With HSE06+D3, we obtain for C2ClNO (P-1) a CBM effective mass of 4.35 m₀.
Calculations on TaTiCo3Cu (R3m) with PBEsol yield a near-Fermi-level density of states (DOS, window half-width ≈ 0.2 eV) of 1.243 states/eV per atom.
Calculations on CaZnO2 (Pmmn) (-1.2% biaxial strain parallel to (001)) with rigid-ion Morse (force field) yield an E(ε) − E(0) of 2.765 meV/atom and a ⟨σ∥⟩ (tension positive) of -3.319 GPa.
With PBEsol, we obtain for titanium(II) sulfide (P-6m2) (+1.6% biaxial strain parallel to (11-20)) an atomic volume of 15 Å³ per atom. Experiment gives unstrained TiS (R-3m) a volume of 14.86 Å³/atom (diffraction).